DFT results

Pb3S2Se in P-3m1 by AM05 -> computed energy gap 0.25 eV
ZnAg2SiSe4 in I-4 by DFT-r2SCAN -> bulk modulus 58 GPa
TiHfSr2O6 in Amm2 by MACE-MPA-0 (machine-learned potential) -> enthalpy of formation -3.40 eV atom⁻¹
indium phosphide by GW (G0W0@PBEsol) -> computed lowest direct band-gap energy E_dir 0.902 eV [measured: band gap 1.34 eV (zinc blende, 300 K)]
NiLiGeO4 in Cmcm by PBE+U -> atomic volume 10.5 A^3/atom
Zn5S3SeTe in Imm2 by rSCAN -> enthalpy of formation -0.84 eV atom⁻¹
Ge5Si7 in P3m1, -1.5% (10-10) biaxial strain by PET-OMat-S (machine-learned potential) -> ΔE vs. the undeformed cell 5.356 meV per atom, average in-plane stress (tensile positive) -2.662 GPa
PtSn4 in Ccce, -1% biaxial strain in the (001) plane by DFT-PBEsol -> atomic volume 23.1 A^3/atom [measured: unstrained PtSn4 (Ccce): volume 23.39 Å³/atom (diffraction)]
GePbCSn in Pmm2 by revPBE -> D(E) averaged from about 0.2 eV below to about 0.2 eV above EF 0.318 states/eV per atom, avg. Fermi velocity vF 6.763 10⁵ m/s
ordered PdSe1.5S0.5 in P2_1, -1% strain applied along the [010] axis by rev-vdW-DF2 -> lattice constant a 5.767 Å, unit-cell parameter b 5.816 Å, c 7.492 Å, ρ_calc 6.368 g cm⁻³, mean NN distance 2.353 Å, d_min(S–first shell) 2.278 Å
ZrTiSrBaO6 in F-43m, -2.4% (001) biaxial strain by DFT-PBE -> computed lowest direct band-gap energy E_dir 2.274 eV
ordered Zr0.25Ti0.75O2 in C222 by GW (G0W0@PBE) -> computed lowest direct band-gap energy E_dir 3.651 eV